At the PBEsol level, an atomically thin sheet of Ta3SnSe8 shows a density of electronic states g(E) within roughly 0.2 eV on either side of the Fermi level of 0.424 states/eV per atom.

According to PBE, MgCu3S2Se2 (P3m1) has an enthalpy of formation of -0.35 eV/atom.

As measured, SiS2 (I-42d) has a volume of 21.34 Å³/atom (diffraction). At the PBEsol level, SiS2 (Pa-3) shows a cell volume per atom of 15.4 Å3/atom.

According to PET-OMat-S+D3(BJ) (machine-learned potential), W2Se3Te (P3m1) (-1% biaxial strain parallel to (0001)) has a cell volume per atom of 20.7 Å3/atom.

At the PBE level, Ge2SiN4 (I-42d) shows an enthalpy of formation of -0.31 eV/atom.

At the LDA level, an atomically thin sheet of TiSnS4 (lattice parameters set to ZrSnS4 values) shows a calculated bandgap of 0.15 eV.

Experimentally, GeTe (Fm-3m) has a volume of 26.81 Å³/atom (diffraction). At the r²SCAN level, cubic GeTe shows a cell volume per atom of 26.6 Å3/atom.

According to PBE+D3(BJ), WMoS2Se2 (P-6m2) (+1% biaxial strain in the (0001) plane) has an elastic strain energy of 2.912 meV atom⁻¹ and a mean in-plane stress (negative in compression) of 2.486 GPa.